Computed values

When Y2NiO4 in I4/mmm is calculated with hybrid DFT (HSE06), the energy of formation is -2.87 eV per atom.

We ran DFT (r2SCAN) on monoclinic C26H12Br4FeO2S12 in C2/c (biaxial ε∥ = +2%, (001) plane) and found that its net moment is 0.09 μB per atom.

We ran HSE12s on orthorhombic AuPdNiGa in Pmmm and found that its density of states within about 0.2 eV of the Fermi level is 0.193 states/eV per atom and its mean Fermi velocity is 4.317 10⁵ m/s.

When triclinic C24H18N6 in P-1 (pressure: 0.5 GPa) is calculated with r²SCAN+D3(BJ), the change in volume is -3.899 %.

When tetragonal Ir2CuZn5 in I4/mmm is calculated with DFT (PBEsol), the energy of formation is -0.19 eV per atom.

We ran WC on monoclinic BaSBr in C2/m and found that its mean electron mass is 0.67 electron masses.

When Mn5Si2Al in I4/mmm is calculated with rVV10, the orbital moment of the most magnetic element is 0.021 μB, the Poisson's ratio (Hill average) is 0.301, the longitudinal speed of sound in a polycrystal is 7.187 km/s, the transverse speed of sound in a polycrystal is 3.834 km/s and the elastic Debye temperature is 564.1 K.

We ran hybrid DFT (HSE06) on cubic ZrFeRhIn in F-43m (remark: doubtful) and found that its theoretical smallest direct gap is 0.667 eV.

We ran DFT (r2SCAN) on orthorhombic BaSrB2F10 in Imm2 and found that its energy of formation is -3.60 eV per atom.

We ran hybrid DFT (HSE06) on orthorhombic Pb4SSe2Te in Imma (Imma atomic arrangement with 62% mixed pairs) and found that its volume is 30.1 Å³ per atom.

When orthorhombic Fe5Cd in Cmmm (in the unit cell of Fe5Zn) is calculated with hybrid DFT (HSE06), the theoretical band gap is 0.00 eV.

When hexagonal CaPtO3 in P63mc is calculated with evGW0@r²SCAN, the theoretical band gap is 3.99 eV.

We ran PET-OMat-S (machine-learned potential) on CoNi5 in C2/m and found that its volume is 10.8 Å³ per atom.

We ran WC on monoclinic Co2AgNi5 in P2 (biaxial ε∥ = +0.75%, (001) plane) and found that its density of states within about 0.2 eV of the Fermi level is 1.273 states/eV per atom, its spin polarisation near the Fermi level is -73.66 % and its largest spin moment on one atom is 1.777 μB.

When TaNb4 in I4/m is calculated with DFT (r2SCAN), the volume is 18.0 Å³ per atom.

When rhombohedral Sc4CoAu2Ga in R-3m is calculated with OFR2, the density of states within about 0.2 eV of the Fermi level is 0.644 states/eV per atom.

When WTaSiGe3 in C2 is calculated with MS0 (remark: doubtful: it includes the strain energy of another functional's geometry), the energy of formation is -0.02 eV per atom.

When tetragonal Rh3Ni3Ru2Al8 in P4/mmm (P4/mmm atomic arrangement with 83% mixed pairs) is calculated with DFT (r2SCAN), the density of states within about 0.4 eV of the Fermi level is 0.356 states/eV per atom and the energy relative to the P4/mmm order with 50% unlike pairs is 17.06 meV/atom.

We ran DFT (PBEsol) on orthorhombic BaSc2B2O7 in Cmcm and found that its mean electron mass is 0.96 electron masses.

We ran PBEsol+SOC on tetragonal CoPd4In5 in P4/mmm and found that its net moment is 0.05 μB per atom.

When tetragonal Ta3TiO8 in I-42m is calculated with SevenNet-l3i5 (machine-learned potential), the lowest optical phonon at the zone centre (negative if imaginary) is -125.3 cm⁻¹.

When cubic Nb6AlGa in Pm-3 is calculated with optB86b-vdW (remark: doubtful: it includes the strain energy of another functional's geometry), the energy of formation is -0.19 eV per atom.

When orthorhombic Ga2Sn4BiAs in Aem2 ((001) in-plane biaxial strain of +3.6%, no out-of-plane cell relaxation) is calculated with hybrid DFT (HSE06), the theoretical band gap is 0.00 eV.

We ran r²SCAN+D3(BJ) on triclinic C7H6FN3O4S2 in P1 (biaxial ε∥ = +1.2%, (001) plane) and found that its theoretical smallest direct gap is 3.854 eV.

We ran DFT (LDA) on monoclinic Ba2Os3O8 in C2/m (remark: doubtful: it includes the strain energy of another functional's geometry) and found that its energy of formation is -1.96 eV per atom.

When cubic RbPbRhF6 in F-43m is calculated with GW (G0W0@r²SCAN), the theoretical band gap is 4.11 eV.

When monoclinic C3H6N8O in P21/c (pressure: 1 GPa) is calculated with r²SCAN+D3(BJ), the volume is 8.9 Å³ per atom. When C3H6N8O (P21/c) at ambient pressure is measured, the volume is 9.62 Å³/atom (116 K, diffraction).

We ran DFT (r2SCAN) on monoclinic VNi2Sn in P21/m and found that its mean distance from the Sn site to its 11 nearest neighbours is 2.737 Å.

We ran HSEsol on monoclinic cadmium metasilicate (uniaxially strained by +2% along [010]) and found that its theoretical band gap is 4.28 eV. As measured, unstrained CdSiO3 (P21/c) has a band gap of 5.1 eV (powder, 10 K, synchrotron UV-VUV luminescence excitation edge).

We ran DFT (r2SCAN) on tetragonal CaBi2Ta2O9 (calcium bismuth tantalate) in I4/mmm and found that its onset of strong absorption (10 per μm) is 4.061 eV, its reflectance at 589 nm is 17.55 %, its refractive index at 589 nm is 2.442, its extinction coefficient at 589 nm is 0.000, its refractive index at 193 nm is 2.251 and its extinction coefficient at 193 nm is 1.681.

We ran DFT (r2SCAN) on monteponite (cadmium monoxide) and found that its longitudinal speed of sound in a polycrystal is 5.237 km/s, its transverse speed of sound in a polycrystal is 2.581 km/s and its elastic Debye temperature is 365.3 K. In the lab, it shows a Debye temperature of 255 K (NaCl type, 298 K, diffraction, X-ray Debye-Waller factors).

We ran hybrid DFT (HSE06) on monoclinic CsY5S8 in C2/m (in the unit cell of CsIn5S8) and found that its theoretical smallest direct gap is 2.954 eV.